Formula & Space group & Case & observed & Functional & Mean atomic volume [A^3/atom] \\
\hline
LiNbO2 & P63/mmc & -1% uniaxial strain along [11-20] & unstrained LiNbO2 (P63/mmc): volume 9.66 Å³/atom (diffraction) & PET-OMat-S+D3(BJ) (machine-learned potential) & 9.5 \\
Ti5NbCN5 & P3m1 & - & - & HSE03 & 9.6 \\
Al$_2$N$_4$SnZn & I$\bar{4}$ & - & - & MS0 & 11.9 \\
SrGaSi & Pmmm & - & - & MACE-MPA-0 (machine-learned potential) & 24.0 \\
CaSr3Zn2 & P4mm & - & - & LDA & 31.7 \\
Mg$_3$O$_5$Zn$_2$ & Immm & - & - & PET-OMAD-S (machine-learned potential) & 9.5 \\
NaSbTe$_2$ & P4mm & - & - & BEEF-vdW & 33.6 \\
HgZnS2 & Pna21 & - & - & Stillinger-Weber (force field) & 22.3 \\
CaF$_8$Sr$_3$ & I4/mmm & - & - & PBEsol & 15.2 \\
AsIn$_4$PSb$_2$ & I$\bar{4}$ & - & - & HSE06 & 30.8 \\
NaLiSc2Te4 & I-4 & - & - & HSE06 & 36.4 \\
BrIrTe & P3m1 & - & - & r²SCAN+D3(BJ) & 25.6 \\
FeNiPt$_2$ & P4/mmm & under uniaxial strain of -0.75% in the [001] direction & - & PBEsol & 13.2 \\
AsAu$_2$O$_8$P & C2 & under uniaxial strain of +3.6% in the [010] direction & - & PBEsol & 15.3 \\
Li$_2$O$_3$Pt & C2/m & external pressure of 5 GPa & - & SevenNet-l3i5 (machine-learned potential) & 9.2 \\
Nb2O2IBr3 & P1 & - & - & optB88-vdW & 24.1 \\
zinc-blende BeSe & F-43m & -0.8% biaxial strain in the (110) plane & - & PET-OMat-S (machine-learned potential) & 17.2 \\
anti-rutile NTi$_2$ & - & under biaxial strain of -2% in the (110) plane & unstrained NTi2 (P42/mnm): volume 12.37 Å³/atom (diffraction) & r²SCAN-L & 12.0 \\
Pt4AuCu & P4/mmm & - & - & r2SCAN & 15.0 \\
1T-NbSe$_2$ & - & under uniaxial strain of +1.5% in the [1$\bar{1}$00] direction & unstrained NbSe2 (P-6m2): volume 22.24 Å³/atom (diffraction) & GFN1-xTB (tight binding) & 17.4 \\
NiCuSb2 & P-3m1 & -2% biaxial strain in the (11-20) plane & unstrained NiCuSb2 (P-3m1): volume 18.26 Å³/atom (diffraction) & HSEsol & 17.3 \\
rock-salt ZrC & Fm-3m & -3% biaxial strain in the (110) plane & unstrained ZrC (Fm-3m): volume 12.98 Å³/atom (298 K, diffraction) & MS-PBEl & 12.5 \\
CaO$_2$Sr & P4/mmm & - & - & OFR2 & 15.4 \\
CoPTa$_4$ & I422 & - & - & optB88-vdW & 15.6 \\
Mg5CdTe6 & Pm & - & - & HSE06 & 34.0 \\
AlO$_4$V & F$\bar{4}$3m & external pressure of 3 GPa & - & SCAN+rVV10 & 20.3 \\
FeGa & Pm$\bar{3}$m & - & FeGa (R-3m): volume 13.33 Å³/atom (diffraction) & HSE06 & 13.8 \\
Al$_2$GaInN$_4$ & P$\bar{4}$2m & - & - & r2SCAN & 11.8 \\
InGaNAs & Pmn21 & - & - & AM05 & 18.7 \\
Y2GaSb4 & P-4m2 & - & - & PET-OMAD-S (machine-learned potential) & 26.0 \\
rock-salt CsF & Fm-3m & - & volume 27.11 Å³/atom (diffraction) & PBEsol & 26.4 \\
AlMoPtW & F$\bar{4}$3m & - & - & LDA & 14.8 \\